First-principles data

crystal; symmetry; system; theory; remark; calculated bandgap [eV]; experimental value
HfNi2Si2; I4/mmm, tetragonal; (1 0 0) face, t_film = 3.8 Å; GGA-PBEsol; -; 0.00; -
Pt2Ni3Cu; -; (001) film, about 12 Å thick ({101} on the underlying tetragonal axes), with Pd for the outermost Ni; DFT-LDA; doubtful; 0.00; -
RuSiTi; -; (001)-oriented slab, film thickness ~7 Å, plane indexed on the ordered lattice, Pt replacing the outermost Si atoms; GGA-PBEsol; -; 0.00; -
GaInS3; R3c, rhombohedral; -; HSE06@PBE; -; 1.15; GaInS3 (P61): band gap 2.73 eV (imaging spectroscopic ellipsometry)
CdMg2O3; P-3m1, trigonal; (10-10) face, t_film = 10.8 Å; PBE+D3; -; 0.00; -
SnPbSTe; Cm; (010) surface, 6.6 Å film; HSE; -; 0.80; -
ordered Sn0.75Si0.25O2; C2, monoclinic; -; mBJ; -; 2.94; -
YAlO3; R-3; -; DFT-LDA; -; 4.70; -